Calculated properties

## ZnSc₂InN (P4/mmm)
N12 results
remark: without LO-TO splitting
top zone-centre optical mode: 400 cm-1

## WCo₈ (I4/mmm)
PBEsol results
E_form: 0.03 eV/atom

## Ca₂LaTaO₆ (C2/m), [100], [010] shear strain component = +3.38%
HSE06 results
calculated direct gap Eg,dir: 4.834 eV

## AgSn₂ (Fm3̄m), using the CuSn₂ cell parameters
r2SCAN results
lowest ω_opt(Γ) (< 0 if imaginary): 128.1 cm-1

## ZrAuCl₆ (P1̄), under biaxial strain of -3% in the (010) plane, other dimensions fixed
vdW-DF3-opt2 results
D(E) averaged from about 0.2 eV below to about 0.2 eV above EF: 0.562 states/eV per atom
strain energy: 12.78 meV/atom
average of the two in-plane principal stresses (tension taken as positive): -2.965 GPa

## CsGeBr₃ (Pnma)
HSE06 results
calculated electronic band gap: 3.34 eV

## HfPd (Cmcm)
BEEF-vdW results
remark: without LO-TO splitting
top zone-centre optical mode: 169 cm-1

## Hf2PdAu (Fm-3m)
r2SCAN results
remark: doubtful
mean atomic volume: 18.8 Å³/atom

## RbLiMgS2 (I-4m2)
PET-OMAD-S (machine-learned potential) results
bulk modulus: 27 GPa

## IrPtAl2 (Cmme)
PBEsol results
Debye temperature derived from elastic moduli: 353.6 K

## NaLiSc₂Te₄ (I4̄), using the NaLiGa₂Te₄ cell parameters
PBEsol results
calculated electronic band gap: 1.84 eV

## WNi₂ (Immm), using the WPt₂ cell parameters
PBEsol results
remark: without LO-TO splitting
top zone-centre optical mode: 162 cm-1

## MnGaGe (P4/nmm), -2.4% biaxial strain parallel to (100)
PBEsol+DMFT results
largest screened d-shell local moment in the paramagnetic phase: 2.179 μB
instantaneous d-shell moment (maximum over sites): 2.750 μB

## pyrochlore Sc₂Si₂O₇, at p = 4 GPa
PET-OMAD-S+D3(BJ) (machine-learned potential) results
lowest ω_opt(Γ) (< 0 if imaginary): 84.72 cm-1

## Mg₂Zn₃S₄Te (R3m), -0.75% biaxial strain parallel to (0001)
r2SCAN results
strain energy: 0.964 meV/atom
average of the two in-plane principal stresses (tension taken as positive): -0.924 GPa

## Ba₄PbTe₅ (I4/mmm)
PET-OMat-S (machine-learned potential) results
mean atomic volume: 42.9 Å³/atom

## Cu2HfAs2 (P-3m1)
r2SCAN results
unit cell dimension a: 3.923 Å
c: 6.351 Å
calculated density: 8.934 g cm⁻³
⟨dNN⟩: 2.469 Å

## NbMo₆ (R3̄m)
PET-OMat-S (machine-learned potential) results
lowest ω_opt(Γ) (< 0 if imaginary): 166.2 cm-1

## AuGaSe2 (P42/m), -1% biaxial strain in the (110) plane
HSE06 results
calculated electronic band gap: 3.38 eV

## ReAlSn (I4mm)
LDA results
lowest ω_opt(Γ) (< 0 if imaginary): 155.9 cm-1

## Hf₂RhCu (P4/mmm)
r2SCAN+SOC results
mean atomic volume: 16.9 Å³/atom

## LaGa₄ (I4/mmm)
LDA results
D(E) averaged from about 0.2 eV below to about 0.2 eV above EF: 0.364 states/eV per atom

## CdZn₅S₅Se (P3m1)
HSE06 results
mean atomic volume: 21.4 Å³/atom

## Cd3Zn3S2Te4 (Cm), +1% biaxial strain in the (001) plane
Stillinger-Weber (force field) results
strain energy: 1.884 meV/atom
average of the two in-plane principal stresses (tension taken as positive): 1.079 GPa

## KGaO₂ (P3̄m1)
PBEsol results
orientationally averaged refractive index in the long-wavelength limit: 1.935
Δn (ne − no): -0.085

## MgO
PBEsol results
remark: without LO-TO splitting
top zone-centre optical mode: 386 cm-1
measured: highest zone-centre phonon 396 cm⁻¹ (rocksalt, single crystal, 300 K, infrared spectroscopic ellipsometry)

## LaAuS₂ (Pnnm)
evGW0@r2SCAN results
calculated direct gap Eg,dir: 2.492 eV

## Zn₈S₃SeTe₄ (P3m1)
PET-OMat-S (machine-learned potential) results
lowest ω_opt(Γ) (< 0 if imaginary): 20.39 cm-1
orientation-averaged phonon thermal conductivity at room temperature: 5.242 W/mK
300 K lattice thermal conductivity (LTC) transverse to the c axis: 5.534 W/mK
c-axis lattice thermal conductivity at room temperature: 4.659 W/mK
mean phonon thermal conductivity κph at room temperature, excluding phonon-isotope scattering: 5.378 W/mK

## sinoite (Si₂N₂O), [001], [100] shear strain component = +3.38%
r2SCAN results
⟨dNN⟩: 1.663 Å
min. Si–1NN distance: 1.624 Å
longest center-to-vertex distance in the Si coordination polyhedron: 1.732 Å

## Mg₂PbI₆ (C2/m)
optPBE-vdW results
lowest ω_opt(Γ) (< 0 if imaginary): 25.15 cm-1

## V₈Pd (I4/mmm), at p = 3 GPa
r2SCAN results
remark: without LO-TO splitting
top zone-centre optical mode: 338 cm-1

## BaLaZn₃In (P3m1)
PBEsol results
bulk modulus: 40 GPa